Calculated properties

HSE06 hybrid DFT run on orthorhombic Rb2KF6 (rubidium potassium fluoride) in Amm2 finished: calculated VBM–CBM gap = 4.24 eV
GW (G₀W₀@HSE06) run on cubic intermetallic TmNiBi in F-43m (remark: 4f levels left out) finished: calculated VBM–CBM gap = 0.48 eV
GW (G₀W₀@r²SCAN) run on orthorhombic copper(I) dicyanamide in Cmcm finished: calculated VBM–CBM gap = 4.10 eV
HSE06 hybrid DFT run on PrCrO4 in I41/amd (remark: 4f levels left out) finished: calculated VBM–CBM gap = 2.22 eV
GW (G₀W₀@r²SCAN) run on orthorhombic Ag2HgSnS4 (silver mercury tin sulfide) in Pmn2_1 finished: calculated VBM–CBM gap = 1.12 eV [experimental value: band gap 1.32 eV (wurtzite-stannite)]
G₀W₀@HSE06 run on high-temperature Ru2Ge3, on the r2SCAN structure finished: calculated VBM–CBM gap = 0.72 eV [experimental value: band gap 0.34 eV (tetragonal high-temperature phase, high-temperature phase, gap derived from resistivity, resistivity vs temperature)]
GW (G₀W₀@r²SCAN) run on TbCuS2 in P21/c (remark: 4f levels left out) finished: calculated VBM–CBM gap = 2.30 eV
HSE06 hybrid DFT run on trigonal BiGeTeO6 in P-31c finished: calculated VBM–CBM gap = 0.96 eV
GW (G₀W₀@r²SCAN) run on AgZnAsO4 in I-4 finished: calculated VBM–CBM gap = 3.79 eV
GW (G₀W₀@r²SCAN) run on monoclinic Cu2ZnIn2S5 (copper zinc indium sulfide) in Cm finished: calculated VBM–CBM gap = 1.09 eV
HSE06 hybrid DFT run on MgRhAsO6 in P-31c finished: calculated VBM–CBM gap = 0.73 eV
GW (G₀W₀@r²SCAN) run on monoclinic CaYO2(O2) in Cm finished: calculated VBM–CBM gap = 2.38 eV
HSE06 hybrid DFT run on tetragonal Cu2InF8 (copper indium fluoride) in I422 finished: calculated VBM–CBM gap = 0.25 eV
GW (G₀W₀@r²SCAN) run on tetragonal barium copper sulfur fluoride in P4/nmm finished: calculated VBM–CBM gap = 3.15 eV [experimental value: band gap 3.2 eV (optical measurement)]
GW (G₀W₀@r²SCAN) run on tetragonal CuInSnSe4 (copper indium tin selenide) in I-4 finished: calculated VBM–CBM gap = 1.28 eV [experimental value: CuInSnSe4 (tetragonal): band gap 0.71 eV]
GW (G₀W₀@r²SCAN) run on tetragonal Cu2InBSe4 in I-4 finished: calculated VBM–CBM gap = 1.73 eV